Formula  Space group  lab value  Method  Remark  Result
GeRe2O6  Pbcn, orthorhombic  -  r2SCAN  -  largest atomic moment 0.46 μB; magnetisation 0.00 T; lead of parallel spins over the best other order -67 meV per magnetic atom
FeIr  P4/mmm  -  r2SCAN  -  largest atomic moment 3.22 μB; magnetisation 0.00 T; size of the spin polarisation at Fermi level 0.00 %; lead of parallel spins over the best other order -120 meV per magnetic atom
Bi2FeInO6  R3, rhombohedral  -  r²SCAN+U  -  largest atomic moment 3.96 μB; magnetisation 0.00 T; lead of parallel spins over the best other order -14 meV per magnetic atom
Fe8Co3Au  P4/nmm, tetragonal  -  r2SCAN  the magnetic order is undecided  largest atomic moment 3.14 μB; magnetisation 2.22 T; size of the spin polarisation at Fermi level 36 %; lead of parallel spins over the best other order 1 meV per magnetic atom
Sr2MnWO6  P2_1/c, monoclinic  ordered moment 4.54 μB (for Mn, 2.4 K, neutron powder diffraction)  r2SCAN  -  largest atomic moment 4.12 μB; magnetisation 0.00 T; lead of parallel spins over the best other order -21 meV per magnetic atom
CrTaN2  P6_3/mmc, hexagonal  -  PBEsol  -  largest atomic moment 1.73 μB; magnetisation 0.00 T; size of the spin polarisation at Fermi level 0.00 %; lead of parallel spins over the best other order -157 meV per magnetic atom
FeNi2Pt  P4/mmm, tetragonal  -  r2SCAN  -  largest atomic moment 3.36 μB; magnetisation 1.27 T; size of the spin polarisation at Fermi level 55 %; lead of parallel spins over the best other order 89 meV per magnetic atom
Co5Ni7  Cmmm, orthorhombic  -  r2SCAN  -  largest atomic moment 2.03 μB; magnetisation 1.31 T; size of the spin polarisation at Fermi level 67 %; lead of parallel spins over the best other order 73 meV per magnetic atom
Zn6Mn5Ge2SiN14  P1  -  r2SCAN  -  largest atomic moment 3.53 μB; magnetisation 0.00 T; size of the spin polarisation at Fermi level 0.00 %; lead of parallel spins over the best other order -47 meV per magnetic atom
Ca2AgNi2V3O12  P2_1/c, monoclinic  -  r²SCAN+U  -  largest atomic moment 1.70 μB; magnetisation 0.00 T; lead of parallel spins over the best other order -5 meV per magnetic atom
NiPtO3  P2_1/c, monoclinic  -  r2SCAN  -  largest atomic moment 1.58 μB; magnetisation 0.00 T; lead of parallel spins over the best other order -2 meV per magnetic atom
BaMnAsF  P4/nmm, tetragonal  ordered moment 3.65 μB (tetragonal ZrCuSiAs-type, for Mn, 4 K, neutron powder diffraction)  r2SCAN  -  largest atomic moment 4.02 μB; magnetisation 0.00 T; lead of parallel spins over the best other order -422 meV per magnetic atom